At the r2SCAN meta-GGA level, intermetallic MoIr (#51) (in the NbIr lattice) (remark: doubtful: two programs disagree under PBEsol) shows a refractive index at 589 nm of 4.622, an optical extinction coefficient at a wavelength of 589 nm of 4.541 and an optical extinction coefficient at a wavelength of 193 nm of 2.547.
According to r2SCAN+rVV10, the niobium germanide Nb7Ge (#200) has a theoretical VBM–CBM gap of 0.00 eV.
At the GW (G₀W₀@HSE06) level, GaInPSb (#156) shows a theoretical VBM–CBM gap of 0.71 eV.
At the r2SCAN meta-GGA level, Nb2Hf3C3N2 (#139) shows a bulk elastic modulus of 276 GPa.
At the DFT (PBEsol) level, the gadolinium vanadium oxide GdVO3 (#221) (in the PrVO3 lattice) shows an average nearest-neighbor distance of 2.060 Å and a mean bond length between the Gd site and its 12 nearest neighbours of 2.690 Å.
At the SevenNet-l3i5 (machine-learned potential) level, KBrF6 (R-3m) (remark: doubtful: the cell is unstable against strain in DFT) shows an elastic stiffness constant C11 of 27.42 GPa, an elastic stiffness constant C12 of 12.68 GPa, an elastic stiffness constant C13 of 8.70 GPa, an elastic stiffness constant C33 of 38.85 GPa and an elastic stiffness constant C44 of -4.90 GPa.
According to r2SCAN+D3(BJ), C6H6N2O2Te (#2) (biaxial ε∥ = -1%, (001) plane) has an atomic volume of 11.3 A^3/atom.
According to mBJ, the rubidium nickel chloride Rb2NiCl5 (#107) has a net magnetic moment μ of 0.12 μ_B/atom.
At the r2SCAN+rVV10 level, FeC4O4 (#72) shows an E_f of -0.65 eV per atom. Experimentally, Fe3(CO)12 (P21/c) has a formation enthalpy of -1849 kJ/mol (298 K, high-temperature microcalorimetry).
At the DFT (PBEsol) level, Ti2SiN (#166) (remark: without LO-TO splitting) shows a highest-frequency Γ mode without LO–TO splitting of 628 cm-1.
At the DFT (PBEsol) level, Sr4AsBr5 (C2/m) shows a min. optical phonon freq. at Γ (imag. as negative) of 27.96 cm-1.
According to HSE12, the calcium lanthanum platinum silicide CaLaPt2Si4 (#38) has a density of states within about 0.2 eV of the Fermi energy of 0.284 states/eV per atom.
According to HSE06 hybrid DFT, Bi2O2Te (bismuth oxytelluride) (#139) has a theoretical VBM–CBM gap of 0.32 eV.
According to HISS, Ba3MgTa2O9 (barium magnesium tantalum oxide) (#164) (P = 9 GPa) has a theoretical VBM–CBM gap of 5.79 eV.
At the DFT (PBEsol) level, Sc2SbO2 (#139) shows a lattice constant a of 3.605 Å, a lattice constant c of 12.46 Å, a density ρ of 4.996 g/cm3 and an average nearest-neighbor distance of 2.312 Å.
At the HSE06 hybrid DFT level, MgSnAs2O8 (C2/m) (on the lattice of MgSnP2O8) shows an average nearest-neighbor distance of 1.721 Å and a mean bond length between the As site and its 4 nearest neighbours of 1.680 Å.
According to TM, YAgPo2 (#166) has an E_f of -0.60 eV per atom.
According to DFT (PBEsol), the scandium titanium nitride Sc2TiN3 (#63) has a transverse sound velocity vt of the polycrystalline aggregate of 6.221 km s⁻¹ and an elastic Debye temperature θD of 935.6 K.
According to r2SCAN+rVV10, SiAsS3 (C2/m) has a lattice constant a of 13.50 Å, a b lattice parameter of 3.458 Å, a lattice constant c of 9.584 Å, a density ρ of 2.980 g/cm3, an average nearest-neighbor distance of 2.212 Å and a lattice angle β of the conventional cell of 97.07 degrees.
According to r2SCAN+D3(BJ)-ATM, CCl3F3Si (#12) (uniaxial strain ∥ [100]: +2.4%) (remark: doubtful) has an effective mass of electrons of 2.14 m_e.
At the DFT (PBEsol) level, Pd4NiCuSn2 (Pmmm) shows a min. optical phonon freq. at Γ (imag. as negative) of 90.90 cm-1.
At the MACE-MPA-0 (machine-learned potential) level, intermetallic TiPt2 (#141) shows a shear modulus (VRH average) of 93.53 GPa, a Young's modulus E in the Hill approximation of 247.2 GPa, an elastic stiffness constant C11 of 329.1 GPa, an elastic stiffness constant C12 of 198.9 GPa, an elastic stiffness constant C13 of 176.2 GPa and an elastic stiffness constant C33 of 320.3 GPa.
At the MS-PBEl level, Ir2PtNi (Cmcm) (remark: doubtful: it includes the strain energy of another functional's geometry) shows an E_f of 0.10 eV per atom.
According to r2SCAN meta-GGA, the hafnium titanium iridium oxide Hf2TiIrO8 (#12) (biaxial ε∥ = -4.5%, (001) plane) has a lattice constant a of 8.980 Å, a b lattice parameter of 6.014 Å, a lattice constant c of 4.972 Å, a density ρ of 8.968 g/cm3, an average nearest-neighbor distance of 1.973 Å and a distance from iridium to the closest atom in its first coordination shell of 1.972 Å.